Computed values

According to GGA-PBEsol, Nb2VPt (P42/mmc, tetragonal) (no spin) has an atomic volume of 15.9 Å³/atom.

According to vdW-DF-C09, Pt4AuCu5 (P4/mmm, tetragonal) has a D(E) averaged from about 0.2 eV below to about 0.2 eV above EF of 0.682 states/eV per atom.

Measurements on RbNbO3 (P-1) find a volume of 17.24 Å³/atom (diffraction). At the r²SCAN level, rubidium niobate (P4mm, tetragonal) shows an atomic volume of 16.2 Å³/atom.

At the r²SCAN level, Li2CdSTe (P3m1, trigonal) (+4.5% biaxial strain in the (0001) plane, other dimensions held) shows a calculated direct band gap of 2.034 eV.